DFT results

MgTa2O4 (Pm), no spin
functional: r²SCAN
ΔHf: -2.5 eV per atom

monoclinic MoMn₃AlAs₄ (No. 11)
functional: r2SCAN+rVV10
ΔHf: -0.3 eV per atom

orthorhombic ZnMn₃O₄ (No. 25)
functional: r2SCAN+U
density: 4.74 g/cm³
E_hull (compound itself excluded from the hull): 14 meV atom⁻¹

tetragonal LuCr₂Ga₄ (No. 139)
functional: GGA-PBEsol
shear modulus: 77 GPa
Young's modulus: 196 GPa

ZrTi2Ni (Cmcm)
functional: r²SCAN
ΔHf: -0.2 eV per atom

orthorhombic ScPtSi (No. 62)
functional: r2SCAN, from the Fermi surface
average plasma frequency: 3.87 eV

cubic Ti₃CrO (No. 221)
functional: r²SCAN
ΔHf: -1.1 eV per atom

orthorhombic Ta₃N₄ (No. 63)
functional: r²SCAN
V/N: 11 Å^3/atom

Sb14B19N19Te14S7 (P3)
functional: r2SCAN+rVV10
ΔHf: -0.8 eV per atom

Ni2Al (P-3m1)
functional: r²SCAN
magnetic moment: 0.0 μB per atom

Ba2Ge2Bi (P21/m)
functional: r²SCAN
calculated smallest direct band-gap energy Eg,dir: 0.85 eV

Ni3S2 (R32)
functional: r²SCAN
V/N: 13 Å^3/atom
measured: volume 13.50 Å³/atom (diffraction)

V3Sb4 (Fmmm)
functional: the learned potential PET-OMATPES, at its own relaxed structure and not DFT's
MLIP-relaxed volume: 23.65 Å^3/atom
E_f (MLIP energies, MLIP-relaxed geometries): -0.153 eV per atom
MLIP energy above competing phases (MLIP-relaxed structures): 30 meV atom⁻¹

Al4GeC2 (C2/m)
functional: r²SCAN
ΔHf: 0.0 eV per atom

rhombohedral K₄MgTi₃S₈ (No. 166)
functional: r²SCAN
remark: the magnetic order is undecided
highest magnetic moment on any atom: 0.54 μ_B
net magnetization: 0.07 T
abs(P(EF)): 100 %
energetic preference for ferromagnetism over the lowest-lying alternative ordering: 0.0 meV per magnetic atom

trigonal Mn₄SiB(0001) slab (No. 156)
functional: r²SCAN
surface energy per unit area: 1.3 J/m²